DFT results

crystal	space group	case	measured	method	remark	result
InGaPSb	P3m1	-	-	PET-OMAD-S (machine-learned potential)	-	shear modulus (Hill average) 22.99 GPa; Young's modulus (Hill average) 60.37 GPa; elastic constant C11 82.63 GPa; elastic constant C12 41.35 GPa; elastic constant C13 30.86 GPa; elastic constant C33 114.9 GPa
orthorhombic Zn7CuO8	Amm2	-	-	MACE-MPA-0 (machine-learned potential)	-	shear modulus (Hill average) 35.05 GPa; Young's modulus (Hill average) 96.19 GPa; Poisson's ratio (Hill average) 0.372; longitudinal speed of sound in a polycrystal 5.625 km/s; transverse speed of sound in a polycrystal 2.540 km/s; elastic Debye temperature 368.4 K
tetragonal AlGa2Sb3	I-4m2	-	-	PET-OMat-S (machine-learned potential)	-	shear modulus (Hill average) 29.83 GPa; Young's modulus (Hill average) 73.92 GPa; elastic constant C11 91.73 GPa; elastic constant C12 16.86 GPa; elastic constant C13 33.27 GPa; elastic constant C33 74.88 GPa
trigonal TaSi5C6	P3m1	-	-	PET-OMat-S (machine-learned potential)	-	shear modulus (Hill average) 129.4 GPa; Young's modulus (Hill average) 319.9 GPa; elastic constant C11 415.7 GPa; elastic constant C12 94.83 GPa; elastic constant C13 84.99 GPa; elastic constant C33 455.6 GPa
RuCo2Ni	P4/mmm	-	-	MACE-MPA-0 (machine-learned potential)	-	shear modulus (Hill average) 116.6 GPa; Young's modulus (Hill average) 298.0 GPa; elastic constant C11 341.7 GPa; elastic constant C12 163.9 GPa; elastic constant C13 167.3 GPa; elastic constant C33 334.5 GPa
rhombohedral iron palladium	R-3m	-	-	MEAM (force field)	-	shear modulus (Hill average) 47.56 GPa; Young's modulus (Hill average) 130.5 GPa; elastic constant C11 292.7 GPa; elastic constant C12 161.6 GPa; elastic constant C13 114.6 GPa; elastic constant C33 203.0 GPa
hexagonal InBNP	P-6m2	-	-	PBE+D3(BJ)	doubtful	shear modulus (Hill average) 22.55 GPa; Young's modulus (Hill average) 60.93 GPa; elastic constant C11 285.7 GPa; elastic constant C12 208.7 GPa; elastic constant C13 0.35 GPa; elastic constant C33 25.73 GPa
trigonal ordered Mg0.5Zn0.5O	P3m1	-	-	PBE	-	shear modulus (Hill average) 44.48 GPa; Young's modulus (Hill average) 118.9 GPa; energy relative to the Pmn21 structure 0.26 meV/atom
ScLuO3	P3m1	-	-	PBEsol	-	shear modulus (Hill average) 39.17 GPa; Young's modulus (Hill average) 109.2 GPa; elastic constant C11 288.1 GPa; elastic constant C12 171.1 GPa; elastic constant C13 117.4 GPa; elastic constant C33 202.4 GPa
rocksalt caesium fluoride	Fm-3m	-	shear modulus 9.61 GPa (NaCl structure, polycrystal, 298 K, Voigt-Reuss-Hill average of single-crystal constants, from single-crystal elastic constants), Young's modulus 25.41 GPa (NaCl structure, polycrystal, 298 K, Voigt-Reuss-Hill average of single-crystal constants, from single-crystal elastic constants), C11 44.06 GPa (NaCl structure), C12 13.8 GPa (NaCl structure, single crystal, 298 K, adiabatic, ultrasonic), C44 7.58 GPa (rocksalt), Poisson's ratio 0.318 (Voigt-Reuss-Hill average of Haussühl's measured elastic constants)	MACE-MPA-0+D3(BJ) (machine-learned potential)	-	shear modulus (Hill average) 10.86 GPa; Young's modulus (Hill average) 28.31 GPa; elastic constant C11 44.14 GPa; elastic constant C12 13.98 GPa; elastic constant C44 8.69 GPa; Poisson's ratio (Hill average) 0.304
diamond-cubic Ge	Fd-3m	-	shear modulus 54.5 GPa (isotropic aggregate from single-crystal data), Young's modulus 130.3 GPa (298 K, quasi-isotropic), C11 128.5 GPa, C12 48.23 GPa (single crystal, 298 K), C44 66.8 GPa (single crystal, 293 K, high purity), Poisson's ratio 0.207 (isotropic average of measured elastic constants)	GFN1-xTB (tight binding)	-	shear modulus (Hill average) 33.98 GPa; Young's modulus (Hill average) 87.66 GPa; elastic constant C11 105.3 GPa; elastic constant C12 51.61 GPa; elastic constant C44 39.80 GPa; Poisson's ratio (Hill average) 0.290
tetragonal MnNaP	P4/nmm	-	-	MACE-MPA-0 (machine-learned potential)	-	shear modulus (Hill average) 29.29 GPa; Young's modulus (Hill average) 69.95 GPa; elastic constant C11 99.50 GPa; elastic constant C12 37.79 GPa; elastic constant C13 24.66 GPa; elastic constant C33 32.34 GPa
NaCl-type gallium monoarsenide	-	-	GaAs (F-43m): shear modulus 46.6 GPa, Young's modulus 117 GPa, Poisson's ratio 0.23, longitudinal speed of sound 5.12 km/s, transverse speed of sound 3.35 km/s (300 K)	GFN1-xTB (tight binding)	-	shear modulus (Hill average) 21.48 GPa; Young's modulus (Hill average) 58.30 GPa; energy relative to the zinc blende structure 213.9 meV/atom; Poisson's ratio (Hill average) 0.357; longitudinal speed of sound in a polycrystal 3.977 km/s; transverse speed of sound in a polycrystal 1.875 km/s
hexagonal MoVP2	P-6m2	-	-	MACE-MPA-0 (machine-learned potential)	-	shear modulus (Hill average) 57.44 GPa; Young's modulus (Hill average) 154.0 GPa; elastic constant C11 279.0 GPa; elastic constant C12 127.6 GPa; elastic constant C13 154.9 GPa; elastic constant C33 147.5 GPa
trigonal AlGaNP	P3m1	-	-	PBEsol	doubtful	shear modulus (Hill average) 56.97 GPa; Young's modulus (Hill average) 147.2 GPa; elastic constant C11 191.5 GPa; elastic constant C12 92.00 GPa; elastic constant C13 62.50 GPa; elastic constant C33 248.6 GPa
ilmenite-type MgGeO3	R-3	on the lattice of MgTiO3	-	PET-OMat-S (machine-learned potential)	-	shear modulus (Hill average) 78.16 GPa; Young's modulus (Hill average) 195.9 GPa; elastic constant C11 285.4 GPa; elastic constant C12 98.41 GPa; elastic constant C13 52.96 GPa; elastic constant C33 227.9 GPa